According to GGA-PBEsol, CsRbOsO2F4 (#8) (under biaxial strain of +3% in the (001) plane) has a total energy per atom referenced to zero strain of 4.636 meV per atom and a mean biaxial stress (tension positive) of 1.364 GPa. At the CAM-B3LYP level, MgCd3SeTe3 (#160) shows a calculated Eg of 4.02 eV. According to HSE, Ga2Te5 (I4/m) (+3.6% shear strain between [001] and [110]) has a calculated Eg of 1.63 eV. In the lab, Ga2Te5 (I4/m) shows a smallest direct gap of 1.36 eV (film, optical absorption corrected for scattering). At the LAK level, NbMoPd (#129) (under biaxial strain of +1% in the (001) plane) shows an average DOS within approximately ±0.2 eV of the Fermi level of 0.610 states/eV per atom. According to GGA-PBEsol, ScTiN (P-6m2) has a lowest ω_opt(Γ) (< 0 if imaginary) of 88.14 cm⁻¹, a phonon contribution to the basal-plane electrical resistivity at room temperature of 23.83 micro-ohm cm, a phonon-induced electrical resistivity in the c direction at room temperature of 34.16 micro-ohm cm, an electron-phonon coupling strength λ of 0.135 and an electron mean free path at room temperature of 12.63 nm. According to r²SCAN, Mg2Cd2HgTe5 (#44) (under biaxial strain of -0.8% in the (100) plane) has an atomic volume of 34.4 Å3/atom. At the rVV10 level, W2Ta2S7Se (#156) shows a bulk modulus K of 57 GPa. According to GGA-PBEsol, magnesium tin nitride (#160) has a lowest ω_opt(Γ) (< 0 if imaginary) of 119.7 cm⁻¹, a Tr(κL)/3 at room temperature of 57.07 W/mK, an in-plane (⊥ c) lattice thermal conductivity at room temperature of 68.60 W/mK and an average lattice thermal conductivity of the isotopically pure crystal at room temperature of 66.82 W/mK.